formula & symmetry & system & experimental value & theory & volume [Å³/atom] \\
\hline
Fe$_2$PtAl$_3$ & No. 123 & -1% [100] uniaxial strain & - & DFT (r2SCAN) & 12.3 \\
SiC & P3m1 & +2% uniaxial strain along [1-100] & unstrained SiC (R3m): volume 10.35 Å³/atom (diffraction) & hybrid DFT (HSE06) & 10.4 \\
rock-salt yttrium mononitride & No. 225 & +1.5% [001] uniaxial strain & unstrained YN (Fm-3m): volume 14.65 Å³/atom (diffraction) & DFT (r2SCAN) & 14.8 \\
indium & No. 166 & - & In (I4/mmm): volume 26.14 Å³/atom (diffraction) & DFT (r2SCAN) & 32.7 \\
Zr$_3$Bi$_2$Sb & No. 63 & - & - & hybrid DFT (HSE06) & 24.3 \\
MoPdSi & No. 62 & - & - & DFT (r2SCAN) & 14.2 \\
La2Pt3Ag3 & Amm2 & - & - & DFT (PBEsol) & 20.5 \\
Pd$_2$In$_3$ & No. 194 & - & - & DFT (PBEsol) & 21.0 \\
dimorphite (tetraarsenic trisulfide) & - & P = 1 GPa & As4S3 (Pnma) at ambient pressure: volume 26.08 Å³/atom (diffraction) & HSE06+D3 & 25.6 \\
yttrium monosulfide & No. 194 & wurtzite-type initial configuration & YS (Fm-3m): volume 20.65 Å³/atom (diffraction) & PET-OMat-S (machine-learned potential) & 25.8 \\
carbon diselenide & No. 136 & - & - & HSE06+D3(BJ) & 29.3 \\
AsSb$_2$Te$_4$ & No. 166 & - & - & rVV10 & 32.1 \\
K2NiF4-type calcium orthogermanate & - & - & Ca2GeO4 (Pnma): volume 14.46 Å³/atom (295 K, diffraction) & hybrid DFT (HSE06) & 11.7 \\
boron monoselenide & No. 194 & - & - & DFT (LDA) & 12.6 \\
Cu$_5$AgSe & No. 123 & - & - & DFT (r2SCAN) & 14.2 \\
Hf$_2$ZrTiO$_8$ & No. 12 & +1.5% biaxial strain parallel to (001) & - & hybrid DFT (HSE06) & 12.1 \\
Ba4In4AsP3 & Pm & - & - & DFT (PBEsol) & 29.7 \\
Pt$_7$Ge & No. 225 & - & - & DFT (PBEsol) & 15.0 \\
MnIrCoGe & F-43m & - & - & DFT (PBEsol) & 12.7 \\
Hg$_2$Zn$_2$S$_3$Te & No. 160 & +1% biaxial strain parallel to (11$\bar{2}$0) & - & PET-MAD-S 1.6 (machine-learned potential) & 25.0 \\
ScS$_2$ & No. 12 & - & - & WC & 19.0 \\
C$_{10}$H$_{12}$N$_2$O$_8$S$_2$ & No. 2 & P = 0.5 GPa & C10H12N2O8S2 (P-1) at ambient pressure: volume 10.53 Å³/atom (diffraction) & PET-OMAD-S+D3(BJ) (machine-learned potential) & 9.8 \\
Ni$_2$GaS$_3$ & No. 8 & - & - & DFT (PBEsol) & 16.1 \\
LaAu5 & P6/mmm & - & - & DFT (r2SCAN) & 21.1 \\